Calculated properties

## tetragonal SrInTiO4 [#107], at 5 GPa
MACE-MPA-0 (machine-learned potential) results
volume: 13.5 Å³ per atom

## PbGa [I-4m2]
SCAN results
volume: 25.2 Å³ per atom

## orthorhombic NiSi (nickel monosilicide) [#59]
MACE-MPA-0 (machine-learned potential) results
remark: doubtful
volume: 11.5 Å³ per atom
observed: NiSi (Pnma): volume = 12.09 Å³/atom (diffraction)

## Si3C2Ge [P3m1]
PBE results
volume: 13.2 Å³ per atom